Computed values

Q: What does Stillinger-Weber (force field) give for Cd5SSe4 [R3m] (+1% biaxial strain in the (001) plane)?
A: The volume is 27.5 Å^3/atom.

Q: What does DFT (PBE) give for a freestanding sheet of In2Ga4Se3S3 (+6% uniaxial strain along a shortest lattice vector, other dimensions held) (remark: doubtful)?
A: The E_vac − E_CBM is 4.45 eV.

Task: estimate the DFT (PBEsol) result for NiAsO3 [R3c] (remark: not the ground state).
Answer: magnetic moment per atom 0.35 μB per atom

Task: estimate the PET-OMAD-S (machine-learned potential) result for MgGaAlO4 [Imma] (+2% biaxial strain in the (001) plane).
Answer: E_strained − E_unstrained 5.380 meV per atom and mean in-plane stress (negative in compression) 4.138 GPa

Q: What does DFT (PBEsol) give for Fe4Co3Ni [Cmmm] (+1.5% shear strain between [100] and [010])?
A: The mean nearest-neighbour (NN) spacing is 2.410 angstrom, the d_min(Fe–first shell) is 2.405 angstrom and the d_max from Fe to its first coordination shell is 2.848 angstrom.

Q: What does DFT (PBEsol) give for Ca3Hf3Cd2C2 [P-4m2] (-3% biaxial strain in the (001) plane)?
A: The E_strained − E_unstrained is 20.75 meV per atom and the mean in-plane stress (negative in compression) is -5.660 GPa.

Q: What does r2SCAN meta-GGA give for SnSi4Ge5 [Imm2] (+2% biaxial strain in the (001) plane)?
A: The volume is 23.1 Å^3/atom.

Q: What does DFT (PBEsol) give for Al2PAs [Pmn21] (remark: without LO-TO splitting)?
A: The highest phonon wavenumber at q = 0 (without LO–TO splitting) is 418 1/cm.

Task: estimate the PET-MAD-S 1.6 (machine-learned potential) result for InGaAlP3 [P3m1] (remark: without LO-TO splitting).
Answer: highest phonon wavenumber at q = 0 (without LO–TO splitting) 433 1/cm

Q: What does DFT (PBE) give for CsCl-type TlI [Pm-3m]?
A: The calculated band gap is 1.46 eV.
Measurements on TlI (Cmcm) find a band gap of 2.87 eV (single crystal, 2 K, polarised reflectance).

Q: What does DFT-LDA give for BaBiO2Cl [Cmcm] (+1% biaxial strain in the (001) plane)?
A: The softest optical mode frequency at q = 0 (negative if unstable) is 78.27 1/cm.

Q: What does r2SCAN meta-GGA give for GeSiO4 [P63] (at 6 GPa)?
A: The volume is 14.7 Å^3/atom.